First-principles data

TaNbC2 in P-4m2; PET-OMAD-S (machine-learned potential); average volume per atom: 13.8 A^3/atom
Nb4Al2CN in P-3m1; r2SCAN meta-GGA; average volume per atom: 14.2 A^3/atom
CuZn in Fd-3m, cubic; PET-OMat-S (machine-learned potential); average volume per atom: 13.0 A^3/atom [observed: CuZn (Pm-3m): volume 12.77 Å³/atom (diffraction)]
α-NiS; TPSS; average volume per atom: 13.3 A^3/atom [observed: volume 13.71 Å³/atom (300 K, diffraction)]